V2TaTiC4 (P2/m) (1 + 1 superlattice) was studied in SevenNet-l3i5 (machine-learned potential), where its formation energy per atom equals -0.63 eV per atom. Mn₃Fe₃SnGe (P6̄m2, hexagonal) (1/1 superlattice) was studied in PBEsol, where its ρ equals 8.833 g/cm^3, its mean NN distance equals 2.486 Å, its unit-cell parameter a equals 5.234 Å, its lattice parameter c equals 4.150 Å, its Ge–neighbour distance averaged over the 12 closest atoms equals 2.613 Å and its Sn–neighbour distance averaged over the 12 closest atoms equals 2.633 Å. A 2D form of ZrS₂ (parallel-stacked bilayer, S on top of S) was studied in HSE06, where its calculated minimum vertical band gap equals 2.526 eV. A 2D form of BiSbSTe₂ (bilayer, one layer rotated by 180°, Te directly above Te) was studied in r²SCAN+rVV10 (remark: doubtful), where its valence band maximum below the vacuum level equals 6.22 eV. Within PBE, CoPt (P4/nmm) (2 + 2 superlattice) is found to have a calculated E_g of 0.00 eV. Experimentally, CoPt (phase not stated) has a band gap of 0 eV (metallic, no gap). Within PBEsol, ordered Ru₂ZnSn₀.₅Ge₀.₅ (P4/mmm, tetragonal) (1/1 superlattice) is found to have a formation energy per atom of -0.05 eV per atom. Within PBEsol, ordered Cd₀.₅Hg₀.₅O (P3m1, trigonal) is found to have a volume of 16.8 Å³ per atom. In experiments on Cd0.5Hg0.5O (C2/m), the volume is 15.04 Å³/atom (diffraction). In₃Ga₃P₂As₂Sb₂ (Pmn2₁, orthorhombic) (2/2 superlattice) was studied in PET-MAD-S 1.6+D3(BJ) (machine-learned potential), where its bulk modulus K equals 59 GPa. A sheet of Al2TeSe (two layers, turned 180°, Se over Te) was studied in PBEsol+D3(BJ) (remark: doubtful), where its CBM depth below vacuum equals 3.79 eV. Within PBE, PbCl₂ (P4₂/mnm, tetragonal) is found to have a harmonic mean of the directional hole effective masses of 1.349 m₀. Within PET-OMat-S+D3(BJ) (machine-learned potential), a sheet of TiSe2 (two layers, parallel, Se over Ti) is found to have a bilayer E_bind per unit area of 0.453 J m-2. Within AM05, AgAuTl₂O₄ (P6̄m2, hexagonal) is found to have a calculated E_g of 0.00 eV. A 2D form of NiBr₂ (bilayer, 0° twist, Br atop Ni) was studied in LDA, where its CBM depth below vacuum equals 5.56 eV. A 2D form of Bi₂Te₃ (2L, θ = 180°, Te aligned over a deeper Te atom) was studied in rev-vdW-DF2 (remark: doubtful), where its CBM depth below vacuum equals 4.52 eV. Within r2SCAN, monoclinic YHO₂ is found to have a volume of 11.0 Å³ per atom. Within PBEsol, MnFeCo2 (Immm) is found to have a net spin moment of 2.14 μB per atom. Within AM05, FeB (Pnma, orthorhombic) is found to have a net spin moment of 0.55 μB per atom. As measured, FeB (Pnma) has a saturation moment per atom of 0.56 μB (extrapolated to 0 K). A 2D form of TiSSe (bilayer, one layer rotated by 180°, S directly above Se) was studied in PBE+D3(BJ) (remark: doubtful), where its electron work function equals 5.43 eV. Within PET-OMat-S (machine-learned potential), ordered NiCuAl₀.₅In₀.₅ (P3m1, trigonal) (1/1 superlattice) is found to have a volume of 13.9 Å³ per atom. FeSeS (P2₁2₁2, orthorhombic) (2/2 superlattice) was studied in PBE+U, where its average electron effective mass equals 0.63 m₀. CoRuO₃ (R3c, rhombohedral) was studied in WC (remark: not the ground state; doubtful), where its formation energy per atom equals -1.00 eV per atom. VGeSe₄ (P3̄m1, trigonal) (2/2 superlattice) was studied in optB86b-vdW, where its net spin moment equals 0.17 μB per atom. Within PBEsol, VMoN₂ (P6̄m2, hexagonal) is found to have a formation energy per atom of -1.00 eV per atom. A sheet of NbNBr was studied in PBE+D3(BJ), where its N(E) within ~0.2 eV of E_F equals 1.320 states/eV per atom. Within revPBE, SnGeSeS (Pm) (4 + 4 superlattice) (remark: doubtful) is found to have an average electron effective mass of 0.24 m₀. TiSeTe (P3m1) was studied in PBEsol, where its ρ equals 6.044 g/cm^3, its mean NN distance equals 2.600 Å, its unit-cell parameter a equals 3.573 Å, its lattice parameter c equals 6.324 Å and its Ti–neighbour distance averaged over the 6 closest atoms equals 2.642 Å. Experiment gives TiSeTe (CdI2 type, P-3m1) a density of 5.79 g/cm³ (X-ray diffraction). Within LDA, a 2D form of CdCl₂ (bilayer, 0° twist, Cl atop Cd) is found to have a CBM depth below vacuum of 4.69 eV. TaNbCN (P3m1, trigonal) (2/2 superlattice) was studied in LDA, where its calculated E_g equals 0.00 eV. CoNiGe₄ (P4/mmm, tetragonal) was studied in PET-OMat-S (machine-learned potential), where its G_VRH equals 34.53 GPa, its E_Hill equals 94.87 GPa, its second-order elastic constant C11 equals 168.4 GPa, its second-order elastic constant C12 equals 109.3 GPa, its second-order elastic constant C13 equals 98.88 GPa and its second-order elastic constant C33 equals 177.3 GPa. Within LDA, a 2D form of TaS₂ is found to have a N(E) within ~0.2 eV of E_F of 0.542 states/eV per atom. PdPtCd₄Zn₂ (Pmm2, orthorhombic) (1/1 superlattice) was studied in PET-MAD-S 1.6 (machine-learned potential), where its bulk modulus K equals 95 GPa. LiScSeS (P3m1) (4 + 4 superlattice) was studied in PET-MAD-S 1.6 (machine-learned potential), where its formation energy per atom equals -1.75 eV per atom.